DFT results

Rb2SiH6 in Fm-3m, No. 225 by LDA → static dielectric constant 5.6
NbWMo4 in Cmm2, No. 35 by SevenNet-l3i5 (machine-learned potential) (remark: without LO-TO splitting) → highest zone-center phonon frequency 226 cm-1
CdGe2As2 in R-3m, No. 166 by r2SCAN+rVV10 → density 6.536 g/cm³, mean distance to the nearest neighbour 2.625 Å, lattice constant a 3.815 Å, lattice constant c 24.64 Å, mean distance from the Ge site to its 3 nearest neighbours 2.561 Å
Zr2Si in I4/mcm by HSE06 → volume 19.3 Å³/atom; vs expt.: volume = 19.29 Å³/atom (diffraction)